compound	space group	system	experiment	functional	volume [Å³ per atom]
Pd	Fm-3m	uniaxial strain ∥ [111]: -1.6%	unstrained Pd (Fm-3m): volume 14.75 Å³/atom (diffraction)	optB88-vdW	15.2
cesium silver tin chloride (CsAgSnCl6)	P312	-	-	LDA	31.6
Lu2AsBi	R-3m	+1.2% equibiaxial strain in (0001)	-	r²SCAN	26.5
VOCl	Pmmn	-	volume 16.44 Å³/atom (diffraction)	r2SCAN+D3(BJ)	16.3
intermetallic W5Al	P4/mmm	-	-	PET-OMat-S (machine-learned potential)	15.9
Mg4GeSe5	I4/m	+0.5% equibiaxial strain in (001)	-	MACE-MPA-0 (machine-learned potential)	21.6
Al5PSb4	I-4	+1.2% biaxial strain in the (001) plane	-	LAK	28.8
8H-ZnS	-	-3.6% equibiaxial strain in (10-10)	unstrained ZnS (8-layer polytype, P63mc): volume 19.71 Å³/atom (diffraction)	HSE06	19.1
Se	C2221	-	Se (P21/c): volume 30.13 Å³/atom (diffraction)	r2SCAN+D3(BJ)	29.5
lanthanum gold silicide (La2AuSi)	Pmmm	-	-	optB88-vdW	26.0
lanthanum zirconium nitride (LaZr2N3)	I4/mmm	-	-	PBEsol	13.8
InGa5As3Sb3	P3m1	+1.6% equibiaxial strain in (0001)	-	r²SCAN	27.4
tantalum niobium indium carbide (TaNbInC)	P-6m2	-	-	r2SCAN+SOC	15.7
ordered Sc0.25Ga0.5Al0.25N	Cmmm	+2% equibiaxial strain in (010)	-	mBEEF	9.8
ZrMo2SiC4	P3m1	-	-	r²SCAN	12.9
ordered V2Ga0.5Al0.5N	P-6m2	-	-	OFR2	11.4
gallium aluminum arsenide (Ga2AlAs3)	P3m1	at a pressure of 4 GPa	-	PBEsol	21.6
intermetallic La2Ni2Al	Immm	-	-	PBEsol	20.0
chalcopyrite AgInTe2	-	-	volume 33.02 Å³/atom (diffraction)	PET-MAD-S 1.6 (machine-learned potential)	34.1
ordered AlAs0.2Sb0.8	Imm2	-	-	PBEsol	27.8
mercury sulfide (HgS)	Pmmn	-	HgS (F-43m): volume 25.05 Å³/atom (diffraction)	Stillinger-Weber (force field)	28.9
GaAlTe2Se	Cmc21	-	-	HSE06+D3(BJ)	25.3
hafnium gallium antimonide (Hf2GaSb3)	P-4m2	at a pressure of 3 GPa	-	vdW-DF3-opt2	21.4
ordered Hf0.8Ti0.2S1.2Se0.8	P3m1	uniaxial strain ∥ [1-100]: -1%	-	r2SCAN+D3(BJ)	22.7